CuPSe3 (space group R-3) by r2SCAN meta-GGA (remark: the magnetic order is undecided) → site magnetic moment (max.) 0.27 Bohr magnetons, spontaneous magnetization 0.00 T, absolute value of the spin polarization at EF 0.0 %, magnetic energy difference ΔE = E_other − EFM (lowest-energy other order) 0.0 meV per magnetic atom
LiMoP (space group F-43m, no. 216) by r2SCAN meta-GGA → site magnetic moment (max.) 0.75 Bohr magnetons, spontaneous magnetization 0.29 T, absolute value of the spin polarization at EF 50 %, magnetic energy difference ΔE = E_other − EFM (lowest-energy other order) 9 meV per magnetic atom
Li7RuRh (space group P3m1, no. 156) by r2SCAN meta-GGA → site magnetic moment (max.) 1.28 Bohr magnetons, spontaneous magnetization 0.00 T, absolute value of the spin polarization at EF 0.0 %, magnetic energy difference ΔE = E_other − EFM (lowest-energy other order) -18.5 meV per magnetic atom
Tl2Cu2TiTe4 (space group C2/m, no. 12) by r²SCAN+rVV10 → site magnetic moment (max.) 0.27 Bohr magnetons, spontaneous magnetization 0.00 T, absolute value of the spin polarization at EF 0.0 %, magnetic energy difference ΔE = E_other − EFM (lowest-energy other order) -4.6 meV per magnetic atom
Li2CrO3 (space group Cmc21, no. 36) by r²SCAN+U → site magnetic moment (max.) 1.53 Bohr magnetons, spontaneous magnetization 0.37 T, magnetic energy difference ΔE = E_other − EFM (lowest-energy other order) 1 meV per magnetic atom
MnPdGe (space group P-62m, no. 189) by r2SCAN meta-GGA → site magnetic moment (max.) 3.90 Bohr magnetons, spontaneous magnetization 0.92 T, absolute value of the spin polarization at EF 1 %, magnetic energy difference ΔE = E_other − EFM (lowest-energy other order) 9 meV per magnetic atom [measured: saturation moment per atom 1.167 μB (powder, 6 K, saturation magnetization)]
TlCrSn2Se6 (space group Cmcm) by r²SCAN+rVV10 → site magnetic moment (max.) 2.85 Bohr magnetons, spontaneous magnetization 0.00 T, magnetic energy difference ΔE = E_other − EFM (lowest-energy other order) -33 meV per magnetic atom
α-NaFeO2 by r²SCAN+U → site magnetic moment (max.) 4.03 Bohr magnetons, spontaneous magnetization 0.00 T, magnetic energy difference ΔE = E_other − EFM (lowest-energy other order) -1 meV per magnetic atom [measured: saturation moment per atom 1.25 μB (in a saturating field, pulsed-field magnetization to 25 T); NaFeO2 (β, Pna21): ordered moment 4.2 μB (for Fe, 290 K)]
NiF3 (space group R-3) by r2SCAN meta-GGA → site magnetic moment (max.) 1.57 Bohr magnetons, spontaneous magnetization 0.27 T, magnetic energy difference ΔE = E_other − EFM (lowest-energy other order) 12 meV per magnetic atom
RbCrSCl (space group P4/nmm, no. 129) by r²SCAN+rVV10 (remark: the magnetic order is undecided) → site magnetic moment (max.) 3.39 Bohr magnetons, spontaneous magnetization 0.00 T, magnetic energy difference ΔE = E_other − EFM (lowest-energy other order) 0.0 meV per magnetic atom
TaCr3H8 (space group Pm-3m, no. 221) by r2SCAN meta-GGA → site magnetic moment (max.) 2.63 Bohr magnetons, spontaneous magnetization 1.25 T, absolute value of the spin polarization at EF 81 %, magnetic energy difference ΔE = E_other − EFM (lowest-energy other order) 13 meV per magnetic atom
SnNbO3 (space group R3m) by r2SCAN meta-GGA → site magnetic moment (max.) 0.13 Bohr magnetons, spontaneous magnetization 0.05 T, absolute value of the spin polarization at EF 7 %, magnetic energy difference ΔE = E_other − EFM (lowest-energy other order) 6 meV per magnetic atom